Simulation summary

AgScNb2O7 in I-4m2, at 2.5 GPa by DFT-PBE => calculated VBM–CBM gap 0.75 eV
L12-ordered Au$_3$Cu by DFT-PBEsol => volume 15.9 Å³/atom; vs experimental value: volume = 15.76 Å³/atom (diffraction)